At the GGA-PBE level, Li2Mo5Ga [No. 123] shows an average volume per atom of 15.0 A^3/atom. At the HSEsol level, CaCu2TeBr2 [No. 14] shows a computed minimum vertical gap between the valence and conduction bands of 1.21 eV, a computed band gap in the presence of spin-orbit coupling of 0.41 eV, a mass per unit volume of 4.68 g/cm^3 and an energy relative to the most stable decomposition products of 2 meV atom⁻¹. According to a learned potential, which relaxed it where DFT didn't, K2MnF5 [No. 12] has a volume after relaxation with a machine-learning potential only of 18.13 A^3/atom, a MLIP formation energy of the MLIP-relaxed structure of -2.893 eV atom⁻¹ and a ML-predicted energy above hull at the ML-relaxed geometry of 80 meV atom⁻¹. At the r²SCAN level, perovskite YMnO3 shows an average volume per atom of 11.3 A^3/atom. When YMnO3 (P63cm) is measured, the volume is 12.52 Å³/atom (200 K, diffraction). According to r²SCAN, Sc2MgH6 [No. 164] has a formation energy per atom of -0.55 eV atom⁻¹. At the r²SCAN level, SrZrN2 [R-3m] shows an average volume per atom of 14.6 A^3/atom. At the HSE level, LaAgSnSe3 [P3m1] shows a computed electronic band gap of 1.75 eV. According to r²SCAN, MnBr2 [No. 164] has a mass per unit volume of 4.23 g/cm^3 and an energy of cohesion of 3.20 eV atom⁻¹. Experiment gives it a density of 4.385 g/cm³ (CdI2 type, 298 K, pycnometry in toluene) and a cohesive energy of 3.09 eV per atom (heats of formation). According to r2SCAN+rVV10, K3Ta3O6(BO3)2 [P-62m] has an average volume per atom of 13.0 A^3/atom. Experimentally, it has a volume of 13.02 Å³/atom (diffraction). At the r²SCAN level, KVMoO6 [No. 62] shows a formation energy per atom of -2.33 eV atom⁻¹. At the GGA-PBE level, Cu2ZnB2S5 [No. 20] shows a net magnetization of 0.00 Bohr magnetons per atom. At the r2SCAN+U level, Sr2MnTiO6 [Fm-3m] shows a net magnetization of 0.00 Bohr magnetons per atom. According to r²SCAN, CuCoMnSe4 [No. 74] has a computed electronic band gap of 0.00 eV. At the r²SCAN level, NiVReO6 [P42nm] shows an average volume per atom of 10.2 A^3/atom. At the GGA-PBE level, La2NiZrO6 [No. 14] shows a formation energy per atom of -2.87 eV atom⁻¹. At the r2SCAN+rVV10 level, CsBaAuGe4 [No. 11] shows an average volume per atom of 30.3 A^3/atom. At the GGA-PBE level, V3Cr13 [No. 221] shows a formation energy per atom of -0.04 eV atom⁻¹. At the GGA-PBE level, La4Pb2Br [I-42d] shows a formation energy per atom of -0.77 eV atom⁻¹. According to HSE06+D3, orthorhombic perovskite BiInO3 [No. 33] has a computed minimum vertical gap between the valence and conduction bands of 4.32 eV and a mass per unit volume of 9.05 g/cm^3. At the GGA-PBE level, NdPtAl2Si [No. 107] shows a formation energy per atom of -0.94 eV atom⁻¹. According to HSE, BaCoMnOS2 [No. 11] has an average volume per atom of 21.7 A^3/atom. At the GGA-PBE level, LaRh [No. 225] shows a mass per unit volume of 8.01 g/cm^3, an energy relative to the most stable decomposition products of 125 meV atom⁻¹, an energy of cohesion of 5.57 eV atom⁻¹ and an electronic density of states at the Fermi level N(E_F) of 0.17 per eV per atom. At the r2SCAN+D4 level, BiCdO3 [No. 14] shows a formation energy per atom of -1.21 eV atom⁻¹. According to r²SCAN, Ca2SnO4 [No. 55] has an ε_∞ (r2SCAN) of 3.66.